Simulation summary

Co2FeAl (space group #225), +1.5% uniaxial strain along [001], other dimensions held; WC (remark: doubtful); density of states within about 0.2 eV of the Fermi level: 0.267 states/eV per atom; spin polarisation near the Fermi level: 66.05 %
TiCu (space group #187), -2.4% biaxial strain in the (0001) plane, other dimensions held; EAM (force field) (remark: doubtful: it relaxed to a cell whose proportions differ from the given one's by over 8%; without LO-TO splitting); highest zone-center phonon: 299 cm⁻¹
Sr2NbPbO6 (space group #123); MACE-MPA-0 (machine-learned potential); shear modulus (Hill average): 51.52 GPa; Young's modulus (Hill average): 134.4 GPa; elastic constant C11: 176.9 GPa; elastic constant C12: 100.2 GPa; elastic constant C13: 58.41 GPa; elastic constant C33: 242.8 GPa
PbHfO3 (space group #87), +3% biaxial strain in the (001) plane, other dimensions held; PBEsol; calculated smallest direct gap: 2.375 eV; vs lab value: unstrained PbHfO3 (perovskite, Pbam): band gap 3.4 eV (optical measurement)
B2NP (space group #35); optB88-vdW; electron effective mass: 0.43 electron masses
FeSO4 (space group #62), +1% uniaxial strain along [001]; PBEsol; longest distance from S to its first shell of neighbours: 1.511 Å; mean transverse strain: -0.296 %
Mg2HgZnTe4 (space group R3m); PBE; lattice constant a: 4.568 Å; lattice constant c: 44.88 Å; density: 5.068 g/cm³; mean distance to the nearest neighbour: 2.777 Å
L10 FeNi (space group #123), -2% biaxial strain in the (001) plane; RPBE; density of states within about 0.2 eV of the Fermi level: 0.593 states/eV per atom; mean Fermi velocity: 4.912 10⁵ m/s; spin polarisation near the Fermi level: -31.92 %; largest spin moment on one atom: 2.608 μB; vs lab value: unstrained Fe0.5Ni0.5 (alloy, Fm-3m): ordered moment 2.54 μB (single crystal, for Fe, 300 K, disordered, neutron scattering)
PbCd2S3 (space group #9), Cc order; MACE-MPA-0 (machine-learned potential); transverse speed of sound in a polycrystal: 1.048 km/s; elastic Debye temperature: 115.4 K
HgAs2O6 (space group #162); PET-OMat-S (machine-learned potential); lowest optical phonon at the zone centre (negative if imaginary): 95.11 cm⁻¹
CsRbTl2BrCl5 (space group Imm2); PBEsol; volume: 34.7 Å³ per atom
TiSe2O6 (space group P21/c), -0.8% biaxial strain in the (001) plane; PBEsol; volume: 14.0 Å³ per atom; vs lab value: unstrained TiSe2O6 (P21/c): volume 13.75 Å³/atom (diffraction)
YAl3N4 (space group #221); LDA; shear modulus (Hill average): 173.8 GPa; Young's modulus (Hill average): 414.2 GPa; elastic constant C11: 408.0 GPa; elastic constant C12: 131.2 GPa; elastic constant C44: 202.5 GPa
Bi2Te2Se, nanosheet; PBE; electron affinity: 4.60 eV
CaF2 (space group #26); HSE06@PBE; calculated band gap: 8.62 eV; vs lab value: CaF2 (Fm-3m): band gap 12.0 eV (approximate value)
HfGeO4 (space group P-4m2), at 8 GPa; PET-OMat-S+D3(BJ) (machine-learned potential); volume: 10.2 Å³ per atom; vs lab value: HfGeO4 (I41/a) at ambient pressure: volume 10.34 Å³/atom (diffraction)
Ag5Cl3I2 (space group #71), +2% biaxial strain in the (001) plane; GFN1-xTB (tight binding); energy relative to the unstrained cell: 3.498 meV/atom; mean in-plane stress, positive in tension: 1.133 GPa
SnHfO4 (space group #65); PET-MAD-S 1.6 (machine-learned potential); volume: 12.3 Å³ per atom
TiWRuAg (space group #99); PET-OMat-S (machine-learned potential) (remark: without LO-TO splitting); highest zone-center phonon: 254 cm⁻¹
Li2AuP (space group #194); PBE+D4 (remark: without LO-TO splitting); highest zone-center phonon: 464 cm⁻¹
CaMgCuO3 (space group #44); rSCAN; density of states within about 0.2 eV of the Fermi level: 0.115 states/eV per atom
NbW2MoSi8 (space group #65), -3% biaxial strain in the (100) plane; PBEsol; energy relative to the unstrained cell: 47.52 meV/atom; mean in-plane stress, positive in tension: -19.95 GPa
A15 V3Ga (space group #223); r2SCAN; density of states within about 0.2 eV of the Fermi level: 1.706 states/eV per atom
CsPbI3 (space group Pm-3m); r2SCAN; volume: 50.8 Å³ per atom; vs lab value: CsPbI3 (Pnma): volume 47.46 Å³/atom (295 K, diffraction)
TaIr3O8 (space group Cmmm); r2SCAN; calculated band gap: 0.00 eV
Ge3Si3C (space group #8), +1% uniaxial strain along [001]; GFN1-xTB (tight binding); density of states within about 0.4 eV of the Fermi level: 0.101 states/eV per atom
SrSi2 (space group #166); PBEsol; volume: 23.5 Å³ per atom; vs lab value: SrSi2 (P4132): volume 23.26 Å³/atom (diffraction)
Tl2Ga2SbBi3 (space group #6), -1.2% biaxial strain in the (001) plane; PET-OMat-S (machine-learned potential); volume: 30.6 Å³ per atom
HfRhGe (space group #189), +1.5% biaxial strain in the (10-10) plane; r2SCAN; density of states within about 0.2 eV of the Fermi level: 0.546 states/eV per atom; energy relative to the unstrained cell: 6.507 meV/atom; mean in-plane stress, positive in tension: 4.362 GPa
C5SnN8 (space group #82); PBEsol; density: 3.950 g/cm³; mean distance to the nearest neighbour: 1.389 Å; lattice constant a: 6.629 Å; lattice constant c: 5.564 Å; mean distance from the Sn site to its 4 nearest neighbours: 2.061 Å
Hf4AuCuAl6 (space group #12), -0.5% biaxial strain in the (001) plane; PBEsol; lattice constant a: 8.842 Å; lattice constant b: 5.227 Å; lattice constant c: 9.109 Å; density: 9.533 g/cm³; mean distance to the nearest neighbour: 2.691 Å; shortest distance from Al to its first shell of neighbours: 2.512 Å
GeBiInTe4 (space group #119); PBEsol; density: 6.954 g/cm³; mean distance to the nearest neighbour: 2.973 Å; lattice constant a: 6.065 Å; lattice constant c: 11.78 Å; mean distance from the In site to its 6 nearest neighbours: 3.017 Å